Simulation summary

Li$_{3}$AgC$_{2}$O$_{6}$ (C2/m), at 12 GPa
functional: GGA-PBE
lattice parameter a: 8.417 Å
b-axis length: 5.125 Å
length of lattice vector c: 5.539 Å
crystal density: 3.827 g/cm³
mean NN distance: 1.555 Å

SrCaHfMnO6 (Pmmm)
functional: GGA-PBE
remark: doubtful
density of states N(E) averaged over approximately E$_{F}$ ± 0.2 eV: 0.047 states/eV per atom
spin polarisation near the Fermi level: 99.01 %

Zn$_{2}$HfSnO$_{6}$ (R3)
functional: SevenNet-l3i5 (machine-learned potential)
bulk elastic modulus: 163 GPa

zinc silicon nitride (ZnSiN$_{2}$) (P-6m2)
functional: optB86b-vdW
calculated VBM–CBM gap: 0.00 eV

zirconium nitride fluoride (ZrNF) (F-43m), +0.5% uniaxial strain along [001]
functional: GW (G0W0 from PBE)
calculated VBM–CBM gap: 4.38 eV

orthorhombic Hf₂N₄RuTi (Pmmm)
functional: PET-OMat-S (machine-learned potential)
formation enthalpy: -1.21 eV per atom

TiTa$_{2}$NbC$_{4}$ (P2/m), +1.5% biaxial strain in the (001) plane, other dimensions held
functional: r²SCAN
density of states N(E) averaged over approximately E$_{F}$ ± 0.2 eV: 0.340 states/eV per atom
strain-induced change in total energy: 10.86 meV/atom
avg. in-plane stress (+ = tension): 10.44 GPa

Ag$_{2}$TaNbO$_{6}$ (R-3)
functional: GGA-PBEsol
elastic constant C$_{13}$: 156.9 GPa
elastic constant C$_{33}$: 267.0 GPa
elastic constant C$_{44}$: 73.22 GPa
isotropic Poisson ratio (VRH): 0.343
speed of sound (longitudinal, polycrystalline): 5.936 km/s
transverse elastic wave velocity in the polycrystal: 2.903 km/s

rhombohedral CsGeCl3 (R3m), +1.5% uniaxial strain along [1-100]
functional: rSCAN
calculated VBM–CBM gap: 2.26 eV

alpha-tungsten monoboride (I4$_{1}$/amd), +1.6% biaxial strain in the (001) plane
functional: MACE-MPA-0 (machine-learned potential)
average volume per atom: 10.6 Å3/atom
expt.: unstrained WB (I41/amd): volume 10.27 Å³/atom (diffraction)

NaLiTa$_{2}$O$_{6}$ (Pmm2)
functional: MACE-MPA-0 (machine-learned potential)
average volume per atom: 12.7 Å3/atom

Ga2Al3AsSb4 (Imm2)
functional: GGA-PBE
reciprocal of the direction-averaged inverse hole effective mass: 0.090 m_e